tetragonal Zn3Pt (I4/mmm, no. 139) / vdW-DF-cx / enthalpy of formation -0.4 eV atom⁻¹
Ba2CoB2O6 (R-3m), +3.6% biaxial strain in the (0001) plane / optB88-vdW / total magnetic moment per atom 0.3 μ_B/atom
rhombohedral CaSbS3 (R-3, no. 148) / PBE0-1/3 / calculated smallest valence-to-conduction band gap at the same k-point 3.882 eV
orthorhombic HgSr2AsSb (Cmc21, no. 36), (001) plane strained biaxially by +0.5% / HSE06 / unit cell dimension a 4.631 Å / lattice parameter b 17.08 Å / lattice constant c 7.964 Å / density 6.038 g/cm³ / average nearest-neighbour interatomic distance 2.942 Å / shortest Hg–neighbor distance in the first coordination shell 2.766 Å
tetragonal PdTa (P4/nmm, no. 129) / MS-PBEl / calculated band gap 0.0 eV
CuVO3 (Im-3), +0.8% biaxial strain in the (111) plane / PBEsol / average volume per atom 9 Å^3/atom
Cs4Ag2PAs (Amm2), +1.6% biaxial strain in the (100) plane / revPBE0 / calculated band gap 2.4 eV
trigonal Ga6As5Sb (P3m1, no. 156), at the lattice parameters of Al6As5Sb / r²SCAN / bulk modulus B0 65 GPa
rhombohedral SnBiPd (R3m, no. 160) / PET-OMat-S (machine-learned potential) / C11 46.81 GPa / C12 42.42 GPa / C13 48.04 GPa / C33 75.62 GPa / C44 7.15 GPa
orthorhombic Pd2Co (Immm, no. 71), (001) plane strained biaxially by +1.5% / MEAM (force field) / strain energy Es 8.802 meV per atom / average in-plane normal stress (+ tensile, − compressive) 6.826 GPa
trigonal In2H2FBr3 (P3m1, no. 156) / PET-MAD-S 1.6+D3(BJ) (machine-learned potential) / minimum optical phonon frequency ω_min at the Γ point (imaginary modes negative) 18.39 cm⁻¹
Cs2MnF6 (P-3m1), +1% biaxial strain in the (0001) plane / PBEsol / calculated band gap 2.5 eV
Föppl-structure LiO, relaxed from P63/mmc / PBEsol / average volume per atom 8 Å^3/atom [expt.: volume = 8.37 Å³/atom (diffraction)]
trigonal GaMnInCl6 (P312, no. 149), (10-10)-layered antiferromagnetic order / vdW-DF-C09 / total magnetic moment per atom 0.0 μ_B/atom
trigonal Cr2FeSrO8 (P-3m1, no. 164), -1% [11-20] uniaxial strain / mTASK / electronic DOS in a window of about ±0.4 eV centered on the Fermi energy 0.262 states/eV per atom / spin polarisation in the vicinity of the Fermi level -99.96 % / maximum local spin moment 4.130 μB
hexagonal Ni5Co (P-62m, no. 189), (0001) plane strained biaxially by +1% / TM / electronic DOS in a window of about ±0.2 eV centered on the Fermi energy 1.494 states/eV per atom / spin polarisation in the vicinity of the Fermi level -79.21 % / maximum local spin moment 1.871 μB
cubic Co2ZrMg (Fm-3m, no. 225) / PET-OMat-S (machine-learned potential) / minimum optical phonon frequency ω_min at the Γ point (imaginary modes negative) 184.4 cm⁻¹
orthorhombic InS (Pnnm, no. 58) / DD-r²SCANH / calculated smallest valence-to-conduction band gap at the same k-point 2.719 eV [expt.: smallest direct gap = 2.44 eV (single crystal, 300 K, optical measurements)]
tetragonal Sn2CuPt2MnTi2 (P-4m2, no. 115) / PBEsol / transverse elastic wave velocity in the polycrystal 2.051 km/s / elastic-constant Debye temperature TD 275.3 K
monoclinic SnAsS3 (C2/m, no. 12) / TPSS / threshold energy for strong absorption (10 per micrometer) 1.967 eV / reflectivity R(λ = 589 nm) 39.11 % / n(589 nm) 4.209 / absorption index k at 193 nm 1.814
tetragonal Cu2Zr8AsP (P4/m, no. 83) / LDA / electronic DOS in a window of about ±0.4 eV centered on the Fermi energy 0.938 states/eV per atom
tetragonal Ga2La4O (I4/mmm, no. 139) / r²SCAN / average volume per atom 28 Å^3/atom
monoclinic Si2CO6 (C2, no. 5), (001) plane strained biaxially by +1% / PET-OMat-S (machine-learned potential) / strain energy Es 1.128 meV per atom / average in-plane normal stress (+ tensile, − compressive) 1.623 GPa
rhombohedral Sn2Ru3VNb (R3m, no. 160) / PET-OMAD-S (machine-learned potential) / bulk modulus B0 195 GPa
monoclinic FeSbSe (P21/c, no. 14), (001) plane strained biaxially by +2.4% / PBEsol / calculated smallest valence-to-conduction band gap at the same k-point 0.576 eV
rhombohedral CdPd6 (R-3, no. 148) / MACE-MPA-0 (machine-learned potential) / minimum optical phonon frequency ω_min at the Γ point (imaginary modes negative) 40.77 cm⁻¹
tetragonal PtWHf2 (P4/mmm, no. 123) / HSE06 / C13 125.1 GPa / C33 299.9 GPa / C44 71.74 GPa / ν (Hill average) 0.331 / longitudinal sound velocity vl (polycrystalline) 4.116 km/s / transverse elastic wave velocity in the polycrystal 2.068 km/s
tetragonal AlPtFe2C (P4/mmm, no. 123), at the lattice parameters of Fe2NiAlC / r²SCAN / calculated band gap 0.0 eV
orthorhombic PdY2Ge6 (Amm2, no. 38) / r²SCAN / calculated band gap 0.0 eV
monoclinic Sn3Te4 (C2/m, no. 12), at p = 4.5 GPa / PBEsol / average volume per atom 29 Å^3/atom
CaF2-type NiSi2, +1.5% biaxial strain parallel to (001), zero out-of-plane strain / WC / electronic DOS in a window of about ±0.2 eV centered on the Fermi energy 0.305 states/eV per atom / Fermi velocity averaged over the Fermi surface 6.921 10⁵ m/s / strain energy Es 6.228 meV per atom / average in-plane normal stress (+ tensile, − compressive) 4.691 GPa
tetragonal Ni3Pt2CoSi6 (P4mm, no. 99) / MACE-MPA-0 (machine-learned potential) / average volume per atom 13 Å^3/atom